Computed values

| Crystal | Symmetry | Case | Theory | Remark | Result | measured |
|---|---|---|---|---|---|---|
| Ta3NbP4 | C2 | - | PET-MAD-S 1.6+D3(BJ) (machine-learned potential) | - | volume per atom 15 Å^3/atom | - |
| CrW3C2N2 | No. 42 | neutral Cr_W defect (next to 4 C and 2 N), under -2.4% of biaxial strain in the (001) plane (on the ordered crystal's own axes), 24-atom cell | GGA-PBEsol | - | average outward relaxation of the first-neighbor shell around the defect -0.037 Å; maximum host-atom displacement 0.040 Å | - |
| ScInO3 | R32 | neutral Sc vacancy, 40-atom cell | GGA-PBEsol | - | net μ_spin per cell 2.999 Bohr magnetons; maximum local spin moment 0.346 Bohr magnetons | - |
| Al3InN4 | No. 8 | (010)-oriented surface, 4.8 Å film | vdW-DF-cx | - | calculated E_g (direct) 1.116 eV | - |
| Pb3SO6 | P21/m | sheet, 2 layers | optB88-vdW | - | calculated energy gap 2.8 eV | - |
| WMo2Si6 | No. 21 | vanadium-on-W substitution, 1 in 4 | LAK | - | calculated energy of the lowest unoccupied state relative to the highest occupied state 0.000 eV | - |
| calcium dichloride (CaCl2) | - | thin (001)-oriented layer, about 10 Å thick, with Sr for the outermost Ca | HSE06@PBE | - | CBM depth below vacuum 1.3 eV | - |
| Ni2Cu5 | No. 12 | (100)-oriented surface, 4.1 Å film | GGA-PBEsol | - | work function 4.7 eV | - |
| Sn2STe3 | No. 10 | - | LAK | - | N(E) within ~0.4 eV of E_F 0.375 states/eV per atom | - |
| Cs3As5O9 | P31m | neutral As vacancy (site 2 of 2), 34-atom cell | vdW-DF-C09 | - | net μ_spin per cell 1 Bohr magnetons; maximum local spin moment 0.556 Bohr magnetons | - |
| chalcopyrite AgGaS2 | I-42d | (110) surface, 12.0 Å film | rSCAN | - | ionisation energy 6.3 eV | - |
| CdZn2O3 | No. 5 | (100)-oriented surface, 10.2 Å film | GGA-PBE | - | CBM depth below vacuum 4.9 eV | - |
| SrCu2O3 | No. 65 | - | revPBE | - | N(E) within ~0.2 eV of E_F 0.321 states/eV per atom | - |
| In3Al2P5 | No. 44 | neutral V_P defect (site 1 of 3), 30-atom cell | GGA-PBE | doubtful: the moment doesn't fit the electron count, so bands are partly filled on this k-mesh | net μ_spin per cell 0.889 Bohr magnetons; maximum local spin moment 0.218 Bohr magnetons | - |
| Sc2InN3 | No. 71 | (010)-oriented surface, 6.8 Å film | PET-MAD-S 1.6 (machine-learned potential) | - | surface energy 1.2 J/m2 | - |
| Si3Ge | No. 115 | - | GGA-PBEsol | doubtful | mixing energy relative to Ge and Si in the Fd-3m structure 14.03 meV atom⁻¹ | - |
| Ta6SnGe | No. 200 | As_Ge defect, 1 in 4 | GGA-PBEsol | - | ΔE_sub -0.1 eV | - |
| C15 YIr2 | - | neutral V_Y defect, 24-atom cell, Y-rich | MACE-MPA-0 (machine-learned potential) | - | formation enthalpy 3.7 eV | - |
| InGaO3 | No. 194 | Ge_Ga defect, 1 in 6 | GGA-PBE | - | unit-cell edge length a 3.388 Å; cell parameter along the c axis 12.21 Å; mean dopant–neighbour distance over the 5 closest atoms 1.900 Å; change in average atomic volume 1.095 % | - |
| YScSi2O7 | C2 | neutral Si vacancy, 33-atom cell | GGA-PBEsol | - | average outward relaxation of the first-neighbor shell around the defect -0.091 Å; maximum host-atom displacement 0.912 Å | - |
| Al8As7Sb | C2 | Ga substituting for Al (site 2 of 4), 1 in 16 | PBEsol+D3(BJ) | doubtful: it includes the strain energy of another functional's geometry | ΔE_sub 0.1 eV | - |
| NbAlN2 | No. 164 | (11-20)-oriented surface, 4.3 Å film | MACE-MPA-0 (machine-learned potential) | - | surface energy 2.2 J/m2 | - |
| nickel monosilicide (NiSi) | - | thin (001)-oriented layer, about 14 Å thick, with Co for the outermost Ni | LDA | - | work function 4.5 eV | - |
| Zr2Rh2BiSb | No. 160 | Se_Bi defect, 1 in 4 | GGA-PBE | - | ΔE_sub 0.3 eV | - |
| ScB2N3 | No. 12 | (100)-oriented surface, 15.9 Å film | LDA | doubtful: it includes the strain energy of another functional's geometry | surface energy 0.5 J/m2 | - |
| chalcopyrite cadmium germanium diarsenide | - | (110)-oriented surface, 16.8 Å film | GGA-PBE | - | calculated E_g (direct) 0.567 eV | bulk CdGeAs2 (I-42d): band gap 0.57 eV |
| Ti3Ta3Al2C4 | No. 164 | - | GGA-PBEsol | - | N(E) within ~0.4 eV of E_F 0.308 states/eV per atom | - |
| HfZrTi2O8 | No. 3 | neutral Hf_Ti defect (site 1 of 2), 36-atom cell | GGA-PBE | - | average outward relaxation of the first-neighbor shell around the defect 0.085 Å; maximum host-atom displacement 0.108 Å | - |
| SnGe2Si3N8 | No. 6 | neutral V_Ge defect (site 2 of 2), 28-atom cell | r²SCAN | - | net μ_spin per cell 4 Bohr magnetons; maximum local spin moment 0.635 Bohr magnetons | - |
| Zr2Ga | I4/mcm | - | MACE-MPA-0 (machine-learned potential) | - | volume per atom 20 Å^3/atom | volume 20.39 Å³/atom (diffraction) |
| W2MoS3Se3 | No. 8 | - | PBE+D3(BJ) | - | unit-cell edge length a 12.59 Å; unit-cell edge length b 3.221 Å; cell parameter along the c axis 9.701 Å; mass density 7.898 g/cc; mean NN distance 2.444 Å; β (conventional cell) 121.6 deg | - |
| YLiSi | No. 189 | (10-10)-oriented surface, 18.0 Å film | GGA-PBEsol | - | mean NN distance 2.743 Å; geometric slab thickness excluding atomic radii 16.83 Å; minimum atomic pair distance r_min 2.629 Å | - |